Calculated properties

| Compound | Symmetry | Case | Theory | Computed band gap [eV] | experiment |
|---|---|---|---|---|---|
| rhombohedral gallium monosulfide | R-3m | - | HSE06 hybrid DFT | 2.35 | GaS (3-layer polytype, R-3m): band gap = 2.55 eV (film, room-temperature photoluminescence) |
| monoclinic GeHfO4 (010) surface | P2_1/m | 5.8 Å slab | HSE06@PBE | 6.20 | - |
| rock-salt calcium monoselenide (110) surface | Fm-3m | 12.5 Å slab | PBE0@PBE | 3.67 | bulk CaSe (NaCl structure, Fm-3m): band gap = 3.85 eV (2 K, indirect, X-Gamma) |
| monoclinic ordered Sb2Se1.5S1.5 | P2/m | - | LDA (VWN) | 0.00 | Sb2Se1.5S1.5 (alloy, Pnma): band gap = 1.33 eV (nanostructure, optical absorption) |
| rhombohedral indium trifluoride (11-20) surface | R-3c | 5.4 Å slab | GGA-PBEsol | 3.52 | bulk InF3 (R-3c): band gap = 8.2 eV |
| α-cristobalite-like carbon dioxide (001) surface | - | 12.7 Å slab | B3LYP | 7.94 | - |
| GeSiO4 | Cmmm | (010) surface, 12.2 Å film | HSE03 | 3.87 | - |
| rhombohedral calcium nitride bromide (11-20) surface | R-3m | 7.3 Å slab | HSE06@PBE | 2.13 | - |
| trigonal YMoSe3 | P3m1 | 2D form, 2 monolayers | PBE+rVV10L | 0.00 | - |
| Ca2SnGe | - | (010) film, about 9 Å thick (on the ordered crystal's own axes), with Li for the outermost Ca | HSE06 hybrid DFT | 0.00 | - |
| CdZnSe2 | P3m1 | (11-20) surface, 4.1 Å film | DFT-LDA | 2.46 | bulk CdZnSe2 (alloy, F-43m): band gap = 2.1 eV (experimental value quoted from Adachi's 2009 compilation) |
| monoclinic ordered InSe0.5S0.5 | C2/m | 2D form, 1 monolayer | PBE0@PBE | 3.28 | - |